Computed values

YGa2 (space group P6/mmm, No. 191) by PBEsol → Debye temperature (elastic) 371.2 K
Mg2HfSnO6 (space group R3, No. 146) by PBE → lowest zone-center optical phonon frequency (negative if imaginary) 163.2 cm-1
AlB2-type WB2 by PBE → V/N 8.9 A^3/atom [lab value: volume 8.03 Å³/atom (diffraction)]
GaAl2N2As (space group P21) by PBE → V/N 14.2 A^3/atom
LaScO3 (space group P3m1, No. 156), 4.5 GPa by PBEsol → average electron effective mass 1.03 mₑ
Ba2ScNbO6 (space group P4/mmm, No. 123), uniaxial [110] strain of -0.5% by PBE → E_strain 0.295 meV atom⁻¹, σ_uniaxial (tensile > 0) -1.197 GPa
Ti2CoCu (space group P4mm, No. 99) by PET-OMat-S (machine-learned potential) → C44 82.56 GPa, VRH Poisson's ratio 0.311, v_L (polycrystal) 5.737 km/s, S-wave velocity of the polycrystalline material 3.005 km/s, Debye temperature (elastic) 417.4 K
ordered In0.5Al0.5N (space group Cm, No. 8), under uniaxial strain of +3.6% in the [010] direction, other dimensions fixed by LAK → hole eff. mass (directional harmonic avg.) 0.565 mₑ
Ge3Si7 (space group Cm), +2.4% uniaxial strain along [100], other dimensions held by PBE (remark: doubtful) → average electron effective mass 0.27 mₑ
SiO2 (space group Fd-3m, No. 227), +1% biaxial (111) strain at constant perpendicular cell length by PBE+D3(BJ) → computed E_g (direct) 6.201 eV [lab value: unstrained SiO2 (P42/mnm): optical gap 8.75 eV (single crystal, 290 K, optical absorption threshold)]
Ba2Hf2N3F3 (space group P4mm, No. 99) by PBE → N(E) within ~0.2 eV of E_F 0.117 states/eV per atom
Ru4PdNi3Si4 (space group Pm) by LAK → computed band-gap energy 0.00 eV
ordered MoSe0.5Te1.5 (space group P3m1, No. 156), biaxial ε_∥ = +0.5%, (0001) plane by rev-vdW-DF2 → cell parameter a 3.496 angstrom, c 13.86 angstrom, calculated density 7.399 g cm⁻³, ⟨d_NN⟩ 2.672 angstrom, minimum distance from Te to its nearest neighbors 2.721 angstrom, longest Te bond length in the first coordination shell 2.733 angstrom
CoAl3 (space group P4/mmm, No. 123), uniaxial [100] strain of +1.2% by PET-OMat-S (machine-learned potential) (remark: without LO-TO splitting) → maximum zone-center phonon frequency (no LO-TO splitting) 294 cm-1
ordered Ge1.5Si1.5N4 (space group Pm, No. 6), +3% biaxial (100) strain at constant perpendicular cell length by PW91 → computed band-gap energy 2.27 eV
InScAsI (space group P-6m2, No. 187), 1 GPa by rev-vdW-DF2 → N(E) within ~0.2 eV of E_F 0.533 states/eV per atom